Computed values

With r2SCAN meta-GGA, we obtain for PrMgTl in P-62m a V/N of 27.6 Å^3/atom. Calculations on GeScTe4 in P-1, no. 2 with HSE06+D3 yield a V/N of 29.5 Å^3/atom. With r2SCAN meta-GGA, we obtain for LiVF3 in R3c a V/N of 10.8 Å^3/atom. Calculations on B6Ba3Ge2O16 in P-1, no. 2 with r2SCAN meta-GGA yield a V/N of 11.9 Å^3/atom. As measured, B6Ba3Ge2O16 (P-1) has a volume of 11.74 Å³/atom (293 K, diffraction). With r2SCAN+rVV10, we obtain for wurtz-stannite CdLi2S4Sn a V/N of 22.4 Å^3/atom. In experiments on CdLi2S4Sn (Pmn21), the volume is 22.48 Å³/atom (296 K, diffraction). With r2SCAN+rVV10, we obtain for O2PbSr in P21/c, no. 14 a V/N of 17.8 Å^3/atom. With HSE06 hybrid DFT, we obtain for CaMo5O8 in P21/c, no. 14 a V/N of 11.3 Å^3/atom. Calculations on Ni2P3V in Pnma, no. 62 with r2SCAN meta-GGA yield a V/N of 12.6 Å^3/atom.